V2Sn (I4/mmm) | r2SCAN | maximum on-site magnetic moment: 1.73 μB | saturation magnetic polarisation Js: 0.00 T | min(E_non-FM) − EFM: -124 meV per magnetic atom
Fe4Al (I4/m) | r2SCAN | maximum on-site magnetic moment: 2.69 μB | saturation magnetic polarisation Js: 1.95 T | modulus of the electron spin polarization P(EF): 49 % | min(E_non-FM) − EFM: 177 meV per magnetic atom
chromium diboride (CrB2) (Cmmm) | r2SCAN (remark: the magnetic order is undecided) | maximum on-site magnetic moment: 2.04 μB | saturation magnetic polarisation Js: 0.98 T | modulus of the electron spin polarization P(EF): 58 % | min(E_non-FM) − EFM: 1 meV per magnetic atom [observed: CrB2 (P6/mmm): ordered moment 0.5 μB (for Cr, in a cycloidal order, by neutron scattering, on a very thin sample)]
MgHg2CoTe4 (I-42m) | r2SCAN | maximum on-site magnetic moment: 2.33 μB | saturation magnetic polarisation Js: 0.00 T | min(E_non-FM) − EFM: -24 meV per magnetic atom
LiCo2Rh (F-43m) | r2SCAN | maximum on-site magnetic moment: 2.27 μB | saturation magnetic polarisation Js: 1.14 T | modulus of the electron spin polarization P(EF): 61 % | min(E_non-FM) − EFM: 193 meV per magnetic atom
YCo3Ti2N4 (C2/m) | r2SCAN (remark: the magnetic order is undecided) | maximum on-site magnetic moment: 2.10 μB | saturation magnetic polarisation Js: 0.51 T | modulus of the electron spin polarization P(EF): 36 %
Cr2CoGa (P21/m) | r2SCAN | maximum on-site magnetic moment: 2.58 μB | saturation magnetic polarisation Js: 0.00 T | modulus of the electron spin polarization P(EF): 0.00 % [observed: Cr2CoGa (phase not stated): saturation magnetisation 0.0528 T (possibly incomplete atomic order)]
Ti3VRu8Ge4 (Pm-3m) | r2SCAN (remark: the magnetic order is undecided) | maximum on-site magnetic moment: 1.03 μB | saturation magnetic polarisation Js: 0.00 T | modulus of the electron spin polarization P(EF): 0.00 % | min(E_non-FM) − EFM: -1 meV per magnetic atom
Hf2Nb2Mn6GaAl (R3m) | r2SCAN | maximum on-site magnetic moment: 3.10 μB | saturation magnetic polarisation Js: 0.01 T | modulus of the electron spin polarization P(EF): 1 %
Li4MgMnN4 (I-42m) | r2SCANh | maximum on-site magnetic moment: 1.05 μB | saturation magnetic polarisation Js: 0.12 T | min(E_non-FM) − EFM: 3 meV per magnetic atom
Li15Mn4O(PO4)3P4 (P2) | HSE06 | maximum on-site magnetic moment: 4.21 μB | saturation magnetic polarisation Js: 0.00 T | min(E_non-FM) − EFM: -339 meV per magnetic atom
CaFeO2 (C2/m) | r2SCAN+U | maximum on-site magnetic moment: 3.44 μB | saturation magnetic polarisation Js: 0.00 T | min(E_non-FM) − EFM: -1 meV per magnetic atom
palladium monocarbide (PdC) (P21/m) | r2SCAN+rVV10 (remark: the magnetic order is undecided) | maximum on-site magnetic moment: 0.30 μB | saturation magnetic polarisation Js: 0.10 T | modulus of the electron spin polarization P(EF): 34 % | min(E_non-FM) − EFM: 0.0 meV per magnetic atom
Fe4In2O9 (P-3c1) | r2SCAN | maximum on-site magnetic moment: 3.80 μB | saturation magnetic polarisation Js: 0.00 T | min(E_non-FM) − EFM: -241 meV per magnetic atom
Ni6CrO8 (Fm-3m) | r2SCAN+U (remark: the magnetic order is undecided) | maximum on-site magnetic moment: 1.73 μB | saturation magnetic polarisation Js: 0.16 T | min(E_non-FM) − EFM: -82 meV per magnetic atom
Sc3Ge2 (P4/mbm) | r2SCAN (remark: the magnetic order is undecided) | maximum on-site magnetic moment: 0.05 μB | saturation magnetic polarisation Js: 0.03 T | modulus of the electron spin polarization P(EF): 9 % | min(E_non-FM) − EFM: 0.0 meV per magnetic atom